Al₂Ti [Cmmm, No. 65], under uniaxial strain of +1% in the [010] direction / PBE / a: 3.923 Å / length of lattice vector b: 12.27 Å / cell length c: 3.997 Å / density: 3.515 g/cm^3 / mean nearest-neighbour distance: 2.739 Å / distance from aluminum to the closest atom in its first coordination shell: 2.724 Å; vs lab value: Al2Ti (Cmmm): a = 3.959, b = 12.094 Å (diffraction, on the paper's own axes); unstrained Al2Ti (I41/amd): density = 3.512 g/cm³ (X-ray density)
NbBiCa₄S₈ [C2/m, No. 12] / PET-MAD-S 1.6 (machine-learned potential) / average volume per atom: 25.3 Å^3/atom
PbRuSr₂O₆ [I4/m, No. 87] / LAK / magnetic moment: 0.25 μB per atom
InPd₂Sr₂ [C2/c, No. 15] / r2SCAN / distance from strontium to the closest atom in its first coordination shell: 3.216 Å / longest Sr bond length in the first coordination shell: 3.885 Å
Ti₂HfPb₃O₉ [Cmmm, No. 65] / AM05 (remark: doubtful) / hole conductivity effective mass (directional harmonic mean): 0.478 m₀
MnNa₂Cl₄ [Pbam, No. 55], under uniaxial strain of -3% in the [001] direction / SevenNet-l3i5 (machine-learned potential) / strain energy Es: 2.510 meV/atom / applied uniaxial stress (σ > 0 for tension): -1.185 GPa
Ni₆Pt₃Fe₂Mn [Pmm2, No. 25], shear strain of +1.5% between the [001] and [100] directions / PBEsol / calculated bandgap: 0.00 eV
GeSi4C5 [R3m] / PBEsol / DOS near EF (about ±0.2 eV): 0.186 states/eV per atom